First-principles data

Cs2PtBi2 (Cmcm) / MACE-MPA-0 (machine-learned potential) / bulk modulus: 17 GPa
sodium uranate(V) (NaUO3) (Pm-3m) / hybrid DFT (HSE06) / volume: 15.4 Å³ per atom; vs measured: NaUO3 (Pnma): volume = 14.14 Å³/atom (diffraction)
RbYbSe2 (P63/mmc) / hybrid DFT (HSE06) / density: 5.850 g/cm³ / mean distance to the nearest neighbour: 2.985 Å / lattice constant a: 4.145 Å / lattice constant c: 15.89 Å / mean distance from the Rb site to its 6 nearest neighbours: 3.422 Å
C20H12N4S4 (C2/c) / PET-MAD-S 1.6+D3(BJ) (machine-learned potential) / formation energy: 0.03 eV per atom
Co3Pt2PdNi2 (Pmmm) / MS-B86bl / reflectance at 589 nm: 69.07 % / refractive index at 589 nm: 2.634 / extinction coefficient at 589 nm: 4.567 / refractive index at 193 nm: 1.211 / extinction coefficient at 193 nm: 1.633
Sn3SiS4Se4 (P2/m), on the lattice of Sn3GeS4Se4 / rev-vdW-DF2 / electron effective mass: 0.34 electron masses
Co2PdPtFe8 (C2/m) / MACE-MPA-0 (machine-learned potential) / volume: 12.6 Å³ per atom
V2Co3 (Cmcm) / PET-OMat-S (machine-learned potential) / volume: 11.5 Å³ per atom
Ir7RhNi2 (P3m1) / PBEsol+SOC / density of states within about 0.2 eV of the Fermi level: 1.343 states/eV per atom
FeCo4Pt6Mn (Pmm2) / DFT (r2SCAN) / theoretical band gap: 0.00 eV
HfRhPtZn (I-4m2) / OFR2 / volume: 15.3 Å³ per atom
Sr3Mg2Ag2Bi4 (P-3m1), +1.2% (0001) biaxial strain / vdW-DF2 / energy relative to the unstrained cell: 2.403 meV/atom / mean in-plane stress, positive in tension: 0.940 GPa
Mo3AsP2 (R32), R32 configuration, 42% heteroatomic pairs / PET-MAD-S 1.6 (machine-learned potential) / energy relative to the R32 order with 67% unlike pairs: -11.60 meV/atom
Ag2PdO2 (Immm), +2% (010) biaxial strain / DFT (r2SCAN) (remark: without LO-TO splitting) / highest zone-center phonon: 471 cm⁻¹
MgAl2PbO6 (R3) / DFT (PBEsol) / lowest optical phonon at the zone centre (negative if imaginary): 165.6 cm⁻¹ / mean electronic relative permittivity: 4.654 / long-wavelength refractive index (mean over directions): 2.157
NdOI (P4/nmm) / HSE06+D3(BJ) / largest spin moment on one atom: 2.835 μB
Ti4InN2S (P-6m2), -2.4% (11-20) biaxial strain / DFT (r2SCAN) / volume: 12.8 Å³ per atom
Pd6Mn5Fe (C2/m) / DFT (PBEsol) (remark: not the ground state) / density: 9.434 g/cm³ / mean distance to the nearest neighbour: 2.623 Å / lattice constant a: 8.935 Å / lattice constant b: 5.680 Å / lattice constant c: 7.805 Å / β of the conventional cell: 120.6 °
KTaO3 (Pm-3m), -1% biaxial strain in the (110) plane / DFT (PBEsol) / volume: 12.5 Å³ per atom; vs measured: unstrained KTaO3 (Pm-3m): volume = 12.69 Å³/atom (298 K, diffraction)
Ba2Cu2Cd2Te5 (P1) / DFT (PBEsol) / electron effective mass: 0.36 electron masses
MnFePtCo (Imm2), uniaxially strained by -3.6% along [100] / DFT-LDA / theoretical band gap: 0.00 eV
CdHfNbC (P2/m) / MACE-MPA-0 (machine-learned potential) / formation energy: -0.49 eV per atom
C5H11NO5 (Cc) / HSE06+D3 / volume: 8.1 Å³ per atom; vs measured: volume = 8.36 Å³/atom (122 K, diffraction)
UFeSe3 (Cmcm) / DFT (PBEsol) / largest spin moment on one atom: 1.840 μB
SnGe12Pb3 (Pm) / SCAN (remark: doubtful: it includes the strain energy of another functional's geometry) / formation energy: 0.12 eV per atom
CoCu (P3m1) / DFT-LDA / theoretical band gap: 0.00 eV
TiMnCoGa (F-43m) / PBEsol+DMFT / largest lasting moment of a d shell in the paramagnet: 1.211 μB / largest instantaneous moment of a d shell: 2.152 μB / mass enhancement of the quasiparticles: 1.913
Zr2CrWTa4C8 (P-1), +1.5% (001) biaxial strain / hybrid DFT (HSE06) / magnetic moment: 0.15 μB per atom
SrCaAu2Sn2 (P-3m1) / DFT (r2SCAN) / formation energy: -0.77 eV per atom
LuGa2Al2 (I4/mmm) / r2SCAN-L / formation energy: -0.29 eV per atom
sodium antimony disulfide (NaSbS2) (C2/m), -1.5% (001) biaxial strain / HSE06@PBE / theoretical smallest direct gap: 0.757 eV; vs measured: NaSbS2 (alloy, Fm-3m): smallest direct gap = 2.0 eV (film, optical absorption)
half-Heusler TiPdGe / DFT-LDA / energy relative to the Pnma structure: 105.5 meV/atom